Computed values

Task: estimate the r2SCAN result for V2RuAg (No. 123) (remark: the magnetic order is undecided).
Answer: largest local moment 1.41 μ_B, spontaneous magnetization 0.34 T, magnitude of the spin polarisation P at the Fermi energy 39 % and magnetic energy difference ΔE = E_other − E_FM (lowest-energy other order) 0.0 meV per magnetic atom

Task: estimate the r2SCAN result for Li5N (No. 136) (remark: the magnetic order is undecided).
Answer: largest local moment 0.09 μ_B, spontaneous magnetization 0.07 T and magnitude of the spin polarisation P at the Fermi energy 19 %

Task: estimate the r2SCAN result for SrTaSO7 (No. 2).
Answer: largest local moment 0.56 μ_B, spontaneous magnetization 0.00 T and magnetic energy difference ΔE = E_other − E_FM (lowest-energy other order) -14 meV per magnetic atom

Q: What does r2SCAN give for Ru3Pt3Ga (No. 129) (remark: the magnetic order is undecided)?
A: The largest local moment is 1.33 μ_B, the spontaneous magnetization is 0.00 T, the magnitude of the spin polarisation P at the Fermi energy is 0.00 % and the magnetic energy difference ΔE = E_other − E_FM (lowest-energy other order) is -1 meV per magnetic atom.

Q: What does r2SCAN+rVV10 give for Cu2PO4 (C2/c)?
A: The largest local moment is 0.42 μ_B, the spontaneous magnetization is 0.00 T and the magnetic energy difference ΔE = E_other − E_FM (lowest-energy other order) is -7 meV per magnetic atom.

Q: What does r2SCAN+U give for Ni2WO5 (No. 2)?
A: The largest local moment is 1.71 μ_B, the spontaneous magnetization is 0.00 T and the magnetic energy difference ΔE = E_other − E_FM (lowest-energy other order) is -55 meV per magnetic atom.

Q: What does r2SCAN give for Hf2Mn2CoGa (No. 12)?
A: The largest local moment is 3.03 μ_B, the spontaneous magnetization is 0.00 T, the magnitude of the spin polarisation P at the Fermi energy is 0.00 % and the magnetic energy difference ΔE = E_other − E_FM (lowest-energy other order) is -9 meV per magnetic atom.

Q: What does r2SCAN give for RuTl3H6 (No. 166) (remark: the magnetic order is undecided)?
A: The largest local moment is 0.46 μ_B, the spontaneous magnetization is 0.08 T, the magnitude of the spin polarisation P at the Fermi energy is 100 % and the magnetic energy difference ΔE = E_other − E_FM (lowest-energy other order) is 1 meV per magnetic atom.

Task: estimate the r2SCAN result for La2Fe4AlSi3 (No. 38) (remark: the magnetic order is undecided).
Answer: largest local moment 2.62 μ_B, spontaneous magnetization 0.00 T, magnitude of the spin polarisation P at the Fermi energy 0.00 % and magnetic energy difference ΔE = E_other − E_FM (lowest-energy other order) -4 meV per magnetic atom

Task: estimate the r2SCAN result for Fe4Rh3Pd (P4/nmm).
Answer: largest local moment 3.44 μ_B, spontaneous magnetization 1.79 T, magnitude of the spin polarisation P at the Fermi energy 74 % and magnetic energy difference ΔE = E_other − E_FM (lowest-energy other order) 6 meV per magnetic atom

Task: estimate the r2SCAN+U result for CaFeO3 (No. 62).
Answer: largest local moment 3.65 μ_B, spontaneous magnetization 0.87 T, magnitude of the spin polarisation P at the Fermi energy 100 % and magnetic energy difference ΔE = E_other − E_FM (lowest-energy other order) 14 meV per magnetic atom
When it is measured, the ordered moment is 3.5 μB (for Fe, the larger of two Fe moments, in a spiral model, at 15 K, by neutron diffraction, on a powder).

Q: What does r2SCAN+U give for La2VO5 (No. 19) (remark: the magnetic order is undecided)?
A: The largest local moment is 0.74 μ_B, the spontaneous magnetization is 0.11 T and the magnetic energy difference ΔE = E_other − E_FM (lowest-energy other order) is 1 meV per magnetic atom.

Q: What does r2SCAN+U give for SrLa2MnO6 (No. 2)?
A: The largest local moment is 2.53 μ_B, the spontaneous magnetization is 0.00 T and the magnetic energy difference ΔE = E_other − E_FM (lowest-energy other order) is -17 meV per magnetic atom.

Task: estimate the HSE06 result for Mn2SiO6 (No. 60).
Answer: largest local moment 2.55 μ_B, spontaneous magnetization 0.00 T and magnetic energy difference ΔE = E_other − E_FM (lowest-energy other order) -14 meV per magnetic atom

Task: estimate the r2SCAN+U result for Mo2O3 (No. 193).
Answer: largest local moment 1.63 μ_B, spontaneous magnetization 0.00 T and magnetic energy difference ΔE = E_other − E_FM (lowest-energy other order) -444.3 meV per magnetic atom

Q: What does revTPSS give for Mg3Co2 (No. 213)?
A: The largest local moment is 1.47 μ_B, the spontaneous magnetization is 0.41 T, the magnitude of the spin polarisation P at the Fermi energy is 8 % and the magnetic energy difference ΔE = E_other − E_FM (lowest-energy other order) is 51 meV per magnetic atom.

Q: What does r2SCAN give for ScHf7NiPd9Sn8 (No. 160)?
A: The largest local moment is 0.29 μ_B, the spontaneous magnetization is 0.02 T, the magnitude of the spin polarisation P at the Fermi energy is 22 % and the magnetic energy difference ΔE = E_other − E_FM (lowest-energy other order) is 6 meV per magnetic atom.

Task: estimate the r2SCAN result for Ga2IrO6 (No. 136).
Answer: largest local moment 0.35 μ_B, spontaneous magnetization 0.00 T and magnetic energy difference ΔE = E_other − E_FM (lowest-energy other order) -16 meV per magnetic atom

Task: estimate the r2SCAN+rVV10 result for CuTaF8 (C2221).
Answer: largest local moment 1.16 μ_B, spontaneous magnetization 0.00 T and magnetic energy difference ΔE = E_other − E_FM (lowest-energy other order) -162 meV per magnetic atom

Q: What does r2SCAN give for CaMnO2 (No. 38)?
A: The largest local moment is 4.19 μ_B, the spontaneous magnetization is 0.00 T and the magnetic energy difference ΔE = E_other − E_FM (lowest-energy other order) is -58.2 meV per magnetic atom.

Task: estimate the r2SCAN result for La6NbNi (No. 51) (remark: the magnetic order is undecided).
Answer: largest local moment 0.12 μ_B, spontaneous magnetization 0.03 T and magnitude of the spin polarisation P at the Fermi energy 6 %

Q: What does r2SCAN give for NaFe2Al2H12 (No. 115)?
A: The largest local moment is 1.22 μ_B, the spontaneous magnetization is 0.23 T and the magnitude of the spin polarisation P at the Fermi energy is 100 %.

Task: estimate the r2SCAN+U result for CuFeNbO6 (No. 102) (remark: the magnetic order is undecided).
Answer: largest local moment 3.84 μ_B, spontaneous magnetization 0.00 T, magnitude of the spin polarisation P at the Fermi energy 0.00 % and magnetic energy difference ΔE = E_other − E_FM (lowest-energy other order) -2 meV per magnetic atom

Q: What does r2SCAN+U give for Cu4VO4 (No. 15)?
A: The largest local moment is 0.91 μ_B and the spontaneous magnetization is 0.00 T.

Task: estimate the r2SCAN result for Y3B2 (P21/m) (remark: the magnetic order is undecided).
Answer: largest local moment 0.38 μ_B, spontaneous magnetization 0.13 T, magnitude of the spin polarisation P at the Fermi energy 4 % and magnetic energy difference ΔE = E_other − E_FM (lowest-energy other order) 0.0 meV per magnetic atom

Task: estimate the r2SCAN+U result for Li3Ni2Fe3O8 (No. 212).
Answer: largest local moment 3.98 μ_B, spontaneous magnetization 1.21 T and magnetic energy difference ΔE = E_other − E_FM (lowest-energy other order) -59 meV per magnetic atom

Q: What does r2SCAN+U give for MnReF6 (No. 13)?
A: The largest local moment is 4.12 μ_B and the spontaneous magnetization is 0.00 T.

Q: What does r2SCAN give for Cr3Mn3In2 (No. 123)?
A: The largest local moment is 3.86 μ_B, the spontaneous magnetization is 0.00 T and the magnitude of the spin polarisation P at the Fermi energy is 2 %.

Task: estimate the r2SCAN result for Mg2Ru2O7 (I4122).
Answer: largest local moment 1.25 μ_B, spontaneous magnetization 0.00 T and magnetic energy difference ΔE = E_other − E_FM (lowest-energy other order) -166 meV per magnetic atom

Q: What does PBEsol give for Ca2FeRh4B4 (No. 69)?
A: The largest local moment is 1.41 μ_B, the spontaneous magnetization is 0.00 T, the magnitude of the spin polarisation P at the Fermi energy is 0.00 % and the magnetic energy difference ΔE = E_other − E_FM (lowest-energy other order) is -38 meV per magnetic atom.

Task: estimate the r2SCAN result for Mn2CoZn (No. 123).
Answer: largest local moment 3.58 μ_B, spontaneous magnetization 1.94 T, magnitude of the spin polarisation P at the Fermi energy 28 % and magnetic energy difference ΔE = E_other − E_FM (lowest-energy other order) 42 meV per magnetic atom

Task: estimate the r2SCAN+rVV10 result for Mn2VS3 (No. 193).
Answer: largest local moment 4.22 μ_B, spontaneous magnetization 0.00 T and magnetic energy difference ΔE = E_other − E_FM (lowest-energy other order) -224 meV per magnetic atom